First-principles data

[PBEsol] LiRuGa₂ (No. 225): a-axis length = 5.9813 Å [measured: a = 6.077 Å (diffraction)]
[r2SCAN] layered hexagonal (held flat) ZnO with Be on 4.17% of the cation sites, stress-free, one quasi-random Zn46Be2O48 cell (remark: not checked against measurements): a-axis lattice parameter = 3.380 Å, cell length c = 4.513 Å